Calculated properties

Within r²SCAN, Y₅Mg₃H₈ (#123) is found to have an E_form of -0.61 eV per atom.

K6VSbTe3 (P63mc) was studied in r²SCAN, where its E_form equals -0.96 eV per atom.

Li2CuN (P63/mmc) was studied in HSE06, where its E_form equals -0.29 eV per atom.

GdPt2 (Fd-3m) was studied in r²SCAN, where its E_form equals -1.14 eV per atom. In experiments on it, the formation enthalpy is -299.9 kJ/mol (powder, direct synthesis calorimetry).

Within r²SCAN, Pa2Sc2ZrPt5 (Cmcm) is found to have an E_form of -1.16 eV per atom.

Within r2SCAN+rVV10, Pb10Si6O21Cl2 (P63/m) is found to have an E_form of -2.16 eV per atom.

NpIr₂Ge₂ (#129) was studied in r²SCAN, where its E_form equals -0.73 eV per atom.

Within PBE, MgTi₃Ni₂B₄ (#47) is found to have an E_form of -0.74 eV per atom.